| crystal | symmetry | case | functional | remark | calculated band gap [eV] | experiment |
|---|---|---|---|---|---|---|
| hexagonal La2O3 | - | - | B3LYP | - | 5.8 | band gap 6.0 eV (indirect, approximate) |
| LaYCr2O6 | R3 | at 5 GPa | DFT-r2SCAN | - | 2.4 | - |
| wurtzite InAs | P63mc | - | HSEsol | - | 0.4 | InAs (wurtzite, P63mc): band gap 0.44 eV (nanostructure, 300 K, polarized photocurrent spectroscopy) |
| In6Ga2Te7S | Amm2 | - | DFT-HSE06 | - | 0.4 | - |
| Ga4P3As | Amm2 | - | HSE06@PBE | - | 2.0 | GaP0.75As0.25 (alloy, F-43m): band gap 2.12 eV (300 K, indirect, single-crystal epitaxial film, optical measurement) |
| SrBaHfTiO6 | P4/mmm | - | HSE03 | - | 2.9 | - |
| Ga2PSb | R3m | in the unit cell of Ga2AsSb | PBE+D3(BJ) | - | 0.0 | - |
| W3MoSe4Te4 | Pm | +2.4% [100] uniaxial strain, lateral dimensions fixed | HSE06@PBE | - | 1.3 | - |
| HfSnO4 | P4/mmm | P = 8 GPa | HSE06@PBE | - | 2.6 | - |
| GeSiO4 | Cmmm | P = 4 GPa | HSE06@PBE | - | 4.9 | - |
| Sr3ZrHf2O9 | P4/mmm | - | DFT-r2SCAN | - | 4.1 | - |
| ScInSi2O7 | C2 | ε_[010] = +3%, uniaxial | DFT (LDA) | - | 3.5 | - |
| MgCd3O4 | P3m1 | -0.5% uniaxial strain along [0001] | AM05 | doubtful: the gap is so narrow that the bands may be crossed or inverted | 0.1 | - |
| Ga5AlN6 | Cm | - | WC | - | 2.3 | - |
| NaLi2H3 | P-3m1 | +2% uniaxial strain along [11-20], other dimensions held | DFT-HSE06 | - | 4.8 | - |
| In4P2AsSb | Pm | - | DFT (LDA) | - | 0.0 | - |
| AlInN2 | P3m1 | in the unit cell of AlGaN2 | DFT-HSE06 | - | 2.8 | Al0.5In0.5N (alloy, wurtzite, P63mc): optical gap 2.56 eV (film, sputtered on sapphire, degenerate n-type 10^20-10^21 cm-3, Burstein-Moss shifted) |
| Sn2SiS4 | P21/c | +4.5% uniaxial strain along [010] | HSE06@PBE | - | 2.6 | unstrained Sn2SiS4 (monoclinic, P21/c): band gap 2.0 eV |
| Sn2SSe | P2_1/m | - | HSE06@PBE | - | 0.9 | - |
| α-Li2O | - | - | GW (G0W0@PBE) | - | 7.3 | band gap 8.0 eV |
| AlBN2 | Pmm2 | P = 1.5 GPa | DFT (LDA) | - | 2.5 | - |
| InGa3Se3S | P3m1 | biaxially strained by -0.8% in the (0001) plane | r²SCAN+rVV10 | - | 1.3 | - |
| In4PAs3 | I-42m | - | DFT (LDA) | - | 0.0 | - |
| Ba2ZrPbO6 | Fm-3m | -1% biaxial strain in the (111) plane | DFT-PBEsol | - | 2.4 | - |
| FeSi-type OsSi | - | - | GLLB-SC | - | 0.7 | band gap 0.34 eV (cubic) |
| Li2CaSiO4 | I-42m | - | PBE0@PBE | - | 8.0 | - |
| ZrTi7Si8 | Pmmm | - | revTPSS | - | 0.0 | - |
| MnCoPt2Ni4 | Pmm2 | - | DFT-PBE | - | 0.0 | - |
| MgZn4S3Se2 | R3m | - | DFT-HSE06 | - | 2.9 | - |
| half-Heusler LuAuSn | - | - | PBEsol+SOC | - | 0.0 | - |
| Ge2InGaTe5 | P3m1 | biaxially strained by +0.75% in the (0001) plane | DFT (LDA) | - | 0.0 | - |
| SnSiGe2 | I-42d | +2% uniaxial strain along [001] | B3PW91 | - | 1.0 | - |